PdAgZnAl in P-43m, no. 215 by HSE06 → calculated band gap 0.00 eV
Ni2CoGaO6 in R3, no. 146, biaxial ε_∥ = +3%, (0001) plane by r2SCAN → calculated band gap 0.47 eV
Pt2Te3 in R-3m, no. 166 by HSEsol → calculated band gap 0.00 eV
ordered Cd0.75Zn0.25S0.5Te0.5 in R3m, no. 160 by HISS+SOC → calculated band gap 0.97 eV
MgB2Se4 in I4/m by B3LYP → calculated band gap 2.79 eV
BaMgO2 in P4/mmm, no. 123 by HISS → calculated band gap 2.31 eV
ordered Al2Sn0.5Ge0.5Te in I-4, no. 82, [110] axis strained uniaxially by +2.4% by HSE06 → calculated band gap 1.38 eV
S in Pm-3m, no. 221 by HSE06 → calculated band gap 0.00 eV; vs expt.: S (native sulfur, Fddd): band gap = 2.6 eV (approximate)
PdS in P6_3/mmc, no. 194 by HSE06 → calculated band gap 0.00 eV; vs expt.: PdS (P42/m): optical gap = 1.6 eV (at an unstated temperature)
Ti2IrGa3 in R-3m, no. 166, in the Hf2IrGa3 lattice by r2SCAN → calculated band gap 0.00 eV
Nb5W4Co in P4/mmm, no. 123 by r2SCAN+rVV10 (remark: not the ground state; doubtful) → calculated band gap 0.00 eV
USbAsO6, sheet by r2SCAN+D3(BJ)+SOC → calculated band gap 2.12 eV
MgTe in I-4m2, on the lattice of MnTe by HSE06 → calculated band gap 3.40 eV; vs expt.: unstrained MgTe (zincblende, F-43m): band gap = 3.4 eV (direct, low temperature)
ordered ZrVSi0.25Ge0.75 in Pm, no. 6 by HISS → calculated band gap 0.00 eV
Zr3ScS4 in Pm-3m by HSE06 → calculated band gap 0.00 eV
CaTiIrAl in P4_222, no. 93 by r2SCAN (remark: doubtful: the gap is so narrow that the bands may be crossed or inverted) → calculated band gap 0.02 eV
Mg2CuAlTe4 in I-42m, no. 121 by r2SCAN → calculated band gap 1.95 eV
MoPd3Rh5 in Imm2, no. 44 by HSEsol → calculated band gap 0.00 eV
RbAg2AuS2 in C2/m, C2/m order with 33% unlike pairs by r2SCAN → calculated band gap 1.94 eV
ordered Zr0.5Ti0.5O2 in P-42_1m, no. 113 by evGW0@r2SCAN → calculated band gap 4.33 eV; vs expt.: Zr0.5Ti0.5O2 (alloy, Pbcn): band gap = 3.65 eV (diffuse reflectance at room temperature)
HfTaSnTe6 in P3m1 by r2SCAN+D3(BJ) → calculated band gap 0.00 eV
AsSCl in P-1 by MN15 → calculated band gap 4.31 eV
Ca3V2O8 in C2/m, no. 12 by DD-r2SCANH → calculated band gap 6.15 eV; vs expt.: Ca3V2O8 (R3c): optical gap = 3.55 eV (powder, UV-vis diffuse reflectance onset)
MgZn5Se2Te4 in P3m1, no. 156 by SCAN → calculated band gap 1.09 eV
Mg3Hg2STe4 in R3m, +1% uniaxial strain along [1-100] by HSE06 → calculated band gap 1.12 eV
TaW2S6 in Cm, no. 8, [010] axis strained uniaxially by +1.6% by GAM → calculated band gap 0.00 eV
Ba2PbZr3O9 in C2, no. 5 by HSE06 → calculated band gap 4.78 eV
BaPdSn2 in Cmcm by TM → calculated band gap 0.00 eV
Ca2ZnO3 in P-3m1 by vdW-DF-C09 → calculated band gap 3.25 eV
Ti2Rh in I4/mmm, at 5 GPa by HSE06 → calculated band gap 0.00 eV; vs expt.: Ti2Rh (phase not stated) at ambient pressure: band gap = 0 eV (a metal, no gap)
CsGaTe2 in Ama2, no. 40, under +2.25% shear between [100] and [001] by LDA → calculated band gap 1.40 eV
MgPd4Zn2Ga in Cmmm by r2SCAN → calculated band gap 0.00 eV